Task: estimate the r2SCAN, with faces that a learned potential relaxed and DFT didn't result for Zr3AlC2 MAX phase in P63/mmc (face: (0 0 1)).
Answer: formation energy of a 5 nm particle, from slabs that a learned potential relaxed and DFT didn't -0.556 eV per atom

Q: What does an optimally tuned hybrid (PBE-based) give for BaIn2Te2S2 in Cccm, No. 66?
A: The tuned share of exact exchange at short range is 34.3 % and the spread of the Wannier function that it's tuned on is 3.19 Å².

Q: What does DFT (r2SCAN) give for the nickel aluminum germanide Ni6AlGe in Fm-3m, No. 225?
A: The density is 8.53 g/cm³, the energy above competing phases is 9 meV/atom, the cohesive energy is 4.75 eV/atom and the states at Fermi level is 0.65 per eV per atom.

Q: What does r2SCAN+rVV10 give for Ge3As2Se6 in R-3m?
A: The volume is 22.4 Å³ per atom.

Task: estimate the DFT (r2SCAN) result for Ti5GeSb2 in I4/mcm.
Answer: density 6.57 g/cm³, energy above competing phases -23 meV/atom, cohesive energy 4.71 eV/atom and states at Fermi level 0.80 per eV per atom

Task: estimate the DFT (r2SCAN) result for the zirconium iron silicide Zr4Fe4Si7 in I4/mmm, No. 139.
Answer: shear modulus 116 GPa and Young's modulus 281 GPa

Q: What does DFT (r2SCAN) give for the calcium titanium oxide Ca15Ti16O48 in Pm, No. 6 (non-spin-polarized)?
A: The formation energy is -3.36 eV per atom.

Q: What does DFT (r2SCAN) give for In5SnSb3Te in P1?
A: The bulk modulus is 40 GPa.

Q: What does r2SCAN+rVV10 give for CaBiO2Cl in P21/m?
A: The formation energy is -2.29 eV per atom.

Q: What does DFT (r2SCAN) give for Ca3Al8RhO16 in Cm?
A: The formation energy is -3.08 eV per atom.

Q: What does DFT (r2SCAN) give for K2Ag2GeS4 in Fddd, No. 70?
A: The calculated band gap is 2.14 eV.

Q: What does r2SCAN+rVV10 give for SbTe in Fm-3m, No. 225?
A: The magnetic moment is 0.00 μB per atom.

Q: What does DFT (r2SCAN) give for Sr7MgMn4Sb4O24 in P1, No. 1?
A: The largest atomic moment is 3.26 μB, the magnetisation is 0.38 T and the lead of parallel spins over the best other order is 4 meV per magnetic atom.

Task: estimate the hybrid DFT (HSE06) result for BiScS3 in Pnma.
Answer: calculated least direct gap 2.24 eV and calculated band gap with spin-orbit coupling 1.80 eV

Task: estimate the QSGW result for SiSe in Pnma.
Answer: least direct gap by QSGW 1.08 eV

Task: estimate the an optimally tuned hybrid (PBE-based) result for MgAl2GeN4 in I-42m, No. 121.
Answer: tuned share of exact exchange at short range 25.5 % and spread of the Wannier function that it's tuned on 1.33 Å²

In experiments on Sr2YTaO6 (P21/c), the optical gap is 4.7 eV (at room temperature, from the onset of optical absorption).
Q: What does an optimally tuned hybrid with spin-orbit coupling give for Sr2YTaO6 in P21/c?
A: The calculated band gap is 6.27 eV.

In experiments on Bi2O2Se (I4/mmm), the volume is 18.49 Å³/atom (diffraction).
Task: estimate the DFT (r2SCAN) result for bismuth oxyselenide (Bi2O2Se) in I4/mmm, No. 139.
Answer: volume 18.6 Å³ per atom

Task: estimate the r2SCAN+rVV10 result for the holmium silver telluride HoAgTe2 in P-42_1m, No. 113.
Answer: volume 28.8 Å³ per atom

Task: estimate the r2SCAN+rVV10 result for the gadolinium tin oxide Gd3SnO in Pm-3m, No. 221.
Answer: density 9.03 g/cm³, energy above competing phases 82 meV/atom, cohesive energy 5.48 eV/atom and states at Fermi level 0.63 per eV per atom

Q: What does DFT (r2SCAN) give for a (130) slab of dichromium boride (Cr2B) in Fddd, No. 70?
A: The surface energy is 3.24 J/m².

Task: estimate the hybrid DFT (HSE06) result for ErPO4 in I41/amd (remark: 4f levels left out).
Answer: calculated band gap 8.10 eV

Q: What does DFT (r2SCAN) give for Ag4TeSe5 in P1, No. 1?
A: The formation energy is -0.03 eV per atom.

Q: What does DFT (r2SCAN) give for vanadium arsenide (VAs) in Cmcm, No. 63?
A: The bulk modulus is 108 GPa.